First-principles data

formula & symmetry & system & theory & calculated bandgap [eV] & measured \\
\hline
Zn3CdSe2Te2 & #8 & +1.2% isotropic strain within the (001) plane & revPBE0 & 2.16 & - \\
ZnAl2GeN4 & I-42m & - & PBEsol+D3(BJ) & 2.85 & - \\
Ba3SrN4I2 & P1 & - & HSE06 & 0.00 & - \\
CsAgO2 & C2/c & on the lattice of RbAgO2 & r²SCANh & 2.40 & - \\
CoZn2MnSe4 & #111 & under uniaxial strain of +1.5% in the [001] direction, other dimensions fixed & AM05 & 0.00 & - \\
ThNF & R-3m & - & SCAN+rVV10 & 2.52 & band gap 3.0 eV (approximate experimental value) \\
BeLiVO4 & I-4 & +1.5% biaxial strain in the (100) plane & optB88-vdW & 3.46 & - \\
RhAsSe & P213 & +1.5% biaxial strain in the (111) plane, other dimensions held & HSE06 & 1.36 & - \\
In3Na2Cl5 & #12 & - & r²SCAN+SOC & 2.01 & - \\
In4ZnSb4S & #160 & - & HSE06 & 0.26 & - \\
MgScZr & P4/nmm & - & HISS & 0.00 & - \\
W2TaC2 & #71 & - & LDA & 0.00 & - \\
chalcopyrite TlCuSe2 & - & - & SOGGA11-X & 1.33 & - \\
HgCu2SiSe4 & #121 & - & HSE06 & 1.00 & - \\
In2CdS2Se2 & #5 & - & r²SCANh & 2.19 & In2CdS2Se2 (phase not stated): band gap 1.95 eV (298 K) \\
RhW & #123 & - & HSE06 & 0.00 & RhW (phase not stated): band gap 0 eV (a metal, no gap) \\
MoCr3Nb2 & #166 & +1% isotropic strain within the (0001) plane & HSE06 & 0.00 & - \\
FeIr2Cd3 & P4/mmm & on the lattice of FeIr2Al3 & r2SCAN & 0.00 & - \\
RuW2Ta3 & #156 & - & HSE06 & 0.00 & - \\
ZnCd3Te4 & #156 & - & HSE06 & 1.56 & - \\
InPSSe3 & P1 & - & SCAN & 2.11 & - \\
Y2ScInN4 & P4/mmm & +1.5% biaxial strain in the (001) plane & HSEsol & 0.44 & - \\
Ga3AgSc2 & #25 & - & BEEF-vdW & 0.00 & - \\
ZrCdRb2O4 & #82 & - & HSE06 & 4.19 & - \\
Al3AgIr2Zr3 & #189 & - & TM & 0.00 & - \\
WNb2HfP4 & #25 & - & LDA (VWN) & 0.00 & - \\
PdNiCo4Fe6 & #12 & - & PBEsol+DMFT & 0.00 & - \\
AlIn4P4As & #44 & +1.5% isotropic strain within the (010) plane & r²SCANh & 1.56 & - \\
Sn2Cd2CaSr & #156 & at the lattice parameters of SrCaZn2Sn2 & BEEF-vdW & 0.00 & - \\
InGa3P2Sb2 & P-4m2 & - & r²SCANh+SOC & 0.70 & - \\
MgPd3Ag2 & P-3m1 & - & LDA (VWN) & 0.00 & - \\
Y3O4Br & #123 & - & optB86b-vdW & 1.52 & - \\